compound  space group  case  method  remark  volume [Å³ per atom]  experiment
Ti2LaSi2N  I4/mmm  -  DFT-LDA  -  16.6  -
TeAsF  P3m1  -  PET-MAD-S 1.6+D3(BJ) (machine-learned potential)  doubtful: it relaxed to a cell whose proportions differ from the given one's by over 8%  20.4  -
cadmium monosulfide  P6_3mc  at 6 gigapascals  SevenNet-l3i5 (machine-learned potential)  -  23.9  CdS (F-43m) at ambient pressure: volume 24.81 Å³/atom (diffraction)
Cu3AsSe4  I-42m  +1.6% uniaxial strain along [001]  r2SCAN meta-GGA  -  21.5  -